First-principles data

HSE06 gives Hf24ZrSi7O64 (P-42m) a calculated band gap of 6.3 eV. HSE06 gives Ti8C3N (P63mc) a calculated band gap of 0.0 eV. HSE06 predicts that the bismuth indium sulfide Bi3InS6 (R3m) has a calculated band gap of 1.6 eV. DD-RSH-CAM with spin-orbit coupling gives the hafnium tin oxide HfSnO4 (Cmmm) a calculated band gap of 5.4 eV. PBEsol gives the scandium carbide Sc4C3 (I-43d) a calculated band gap of 0.2 eV. DD-RSH-CAM with spin-orbit coupling gives the titanium tin oxide Ti2SnO6 (P-31m) a calculated band gap of 4.4 eV. evGW0 gives ScSb3Te6 (R-3m) a calculated band gap of 1.2 eV. HSE06 predicts that the strontium iridium oxide Sr4IrO6 (R-3c) has a calculated band gap of 1.4 eV. r²SCAN gives Y3SbO6 (R3) a calculated band gap of 3.0 eV. r²SCAN predicts that Ti2VC3 (Immm) has a calculated band gap of 0.0 eV. HSE06 predicts that HgAlI4 (P-1) has a calculated band gap of 2.8 eV. an optimally tuned hybrid with spin-orbit coupling gives the silver aluminum tin sulfide AgAlSnS4 (I-4) a calculated band gap of 3.3 eV. r²SCAN+U gives Mn2GaSbO6 (R3) a calculated band gap of 1.9 eV. HSE06 predicts that the lanthanum beryllium scandium sulfide La3BeScS7 (P63) has a calculated band gap of 2.0 eV. an optimally tuned hybrid with spin-orbit coupling predicts that Cu2ZnSiSe4 (Pmn21) has a calculated band gap of 1.9 eV. When it is measured, the band gap is 2.2 eV (orthorhombic, wurtzite-derived). HSE06 with spin-orbit coupling gives wittichenite (BiCu3S3) a calculated band gap of 1.2 eV. Experimentally, BiCu3S3 (P212121) has an optical gap of 1.4 eV (direct forbidden Tauc fit, optical absorption). r²SCAN+rVV10 gives LaAl5 (P6/mmm) a calculated band gap of 0.0 eV. r²SCAN+U+rVV10 gives rutile MoO2 (P42/mnm) a calculated band gap of 0.0 eV. HSE06 gives Li2CdSiS4 (Pmn21) a calculated band gap of 3.9 eV. When Li2CdSiS4 (Pmn21) is measured, the band gap is 3.76 eV. r²SCAN+rVV10 gives Y2SnSb (Cmcm) a calculated band gap of 0.0 eV. r²SCAN gives In3AsSe2 (Immm) a calculated band gap of 0.0 eV. r²SCAN+rVV10 predicts that Ca35AuN12Te18 (P1) has a calculated band gap of 0.3 eV. HSE06 predicts that the cadmium tantalum oxide Cd3Ta2O8 (C2/c) has a calculated band gap of 4.1 eV. r²SCAN predicts that D03 Fe3Ge has a calculated band gap of 0.0 eV. DD-RSH-CAM with spin-orbit coupling predicts that BiAsSe3 (Pnma) has a calculated band gap of 1.1 eV. HSE06 predicts that AgSbS (Pnma) has a calculated band gap of 0.9 eV. r²SCAN gives the titanium chromium silicide Ti15CrSi16 (Cm) a calculated band gap of 0.0 eV. r²SCAN+rVV10 gives natroxalate (Na2C2O4) a calculated band gap of 3.8 eV. HSE06 predicts that Ti15VO24 (P1) has a calculated band gap of 1.0 eV. HSE06 gives the cesium zinc tin phosphide Cs2Zn3SnP4 (Ibam) a calculated band gap of 0.9 eV. HSE06 gives Ge2Te2Se (Fdd2) a calculated band gap of 2.1 eV. HSE06 gives Bi3O2Se3 (I4/mmm) a calculated band gap of 0.9 eV.